Computed values

crystal & symmetry & case & functional & result & observed \\
\hline
MnFeNi6 & P4/mmm & +1% biaxial strain in the (001) plane & DFT-PBE & D(E) averaged from about 0.2 eV below to about 0.2 eV above E$_{F}$ 0.718 states/eV per atom; spin polarization ratio near the Fermi energy -36.02 %; maximum local spin moment 3.216 μB; E$_{strained}$ − E$_{unstrained}$ 1.706 meV/atom; average in-plane stress (σ$_{xx}$ + σ$_{yy}$)/2 (tensile > 0) 2.377 GPa & - \\
Mg$_{2}$Co$_{3}$Cu$_{3}$C$_{2}$ & No. 115 & under an applied pressure of 5 GPa & SCAN & D(E) averaged from about 0.2 eV below to about 0.2 eV above E$_{F}$ 0.518 states/eV per atom & - \\
BaAl4 & I4/mmm & - & PBE+D3 & D(E) averaged from about 0.2 eV below to about 0.2 eV above E$_{F}$ 0.258 states/eV per atom & - \\
KCo$_{2}$Se$_{2}$ & No. 139 & under an applied pressure of 1.5 GPa & DFT-r2SCAN & D(E) averaged from about 0.2 eV below to about 0.2 eV above E$_{F}$ 0.460 states/eV per atom; spin polarization ratio near the Fermi energy 5.04 %; maximum local spin moment 1.920 μB & KCo2Se2 (I4/mmm) at ambient pressure: ordered moment = 0.6 μB (for Co, powder neutron diffraction) \\